Simulation summary

PBE0 gives In2Au2SeS3 [C2] a computed band gap of 2.92 eV.
HSEsol gives orthorhombic lanthanum dititanate [Cmc21] a computed band gap of 4.49 eV. Experiment gives La2Ti2O7 (P21) an optical gap of 4.0 eV.
GGA-PBE predicts that TiPd2PtSi4 [Pm] (on the lattice of PtPd2NiSi4) has a computed band gap of 0.00 eV.
rev-vdW-DF2 gives Ga3InSe3S [P3m1] (-1% biaxial strain in the (0001) plane) a computed band gap of 0.65 eV.
r²SCAN predicts that GeTiO4 [Cmmm] (on the lattice of GeSiO4) has a computed band gap of 2.03 eV.
GGA-PBEsol gives MoBC [P-6m2] a computed band gap of 0.00 eV.
vdW-DF-cx predicts that NiPt3Ge2Si2 [Pm] (-0.8% biaxial strain in the (010) plane) has a computed band gap of 0.00 eV.
GW (G0W0@LDA) predicts that rhombohedral barium titanate (+0.8% uniaxial strain along [0001]) has a computed band gap of 4.06 eV. When BaTiO3 (P4mm) is measured, the band gap is 3.2 eV (undoped).
HSE06@PBE gives paraelectric LiNbO3 [R-3c] a computed band gap of 4.45 eV. When LiNbO3 (R3c) is measured, the optical gap is 3.9 eV (single crystal, 298 K, approximate, absorption edge near 320 nm, undoped, unreduced).
HSE gives La2GeSiO7 [Cm] (on the lattice of In2GeSiO7) a computed band gap of 6.08 eV.
PBE+D3(BJ) gives TaF5 (tantalum pentafluoride) [I4/m] a computed band gap of 5.15 eV.
GW (G0W0@PBE) predicts that GeSiO4 [P21] has a computed band gap of 7.30 eV.
GGA-PBEsol gives monoclinic yttrium niobate a computed band gap of 3.55 eV. Experimentally, it has a band gap of 4.55 eV (monoclinic fergusonite, powder, UV-vis diffuse reflectance).
PBE+U gives NaCrO2 [C2/m] (-3% biaxial strain in the (001) plane) a computed band gap of 3.15 eV.
PBE0 gives AsNbO4 [Pnna] a computed band gap of 4.43 eV.
HSE06@PBE gives Hf3SiO8 [Immm] (-1.5% biaxial strain in the (100) plane) a computed band gap of 4.64 eV.
GW (G0W0@PBE) gives Al3GaN4 [P3m1] (+3% biaxial strain in the (0001) plane) a computed band gap of 4.40 eV. In the lab, Al3GaN4 (alloy, P63mc) shows a band gap of 5.2 eV (film, doped, 295 K, photoluminescence).
GGA-PBE gives InAgHf2O6 [I-42m] a computed band gap of 0.92 eV.
LDA gives YNi2B2C (yttrium nickel borocarbide) [I4/mmm] a computed band gap of 0.00 eV. In experiments on YNi2B2C (I4/mmm), the band gap is 0 eV (a metal, no gap).
HSE gives InSc4YN6 [Cm] (+2.4% shear strain between [010] and [001]) a computed band gap of 1.65 eV.
HSE06@PBE gives In3BP4 [P-43m] a computed band gap of 1.07 eV.
GGA-PBE gives SnHfO4 [P-4m2] a computed band gap of 1.97 eV.
r2SCAN+rVV10 gives CuAu-ordered AlGaAs2 a computed band gap of 1.47 eV.
r2SCAN+D3(BJ) predicts that BeGeN2 [P-6m2] has a computed band gap of 0.00 eV. When BeGeN2 (Pmc21) is measured, the band gap is 4.9 eV (powder, diffuse reflectance).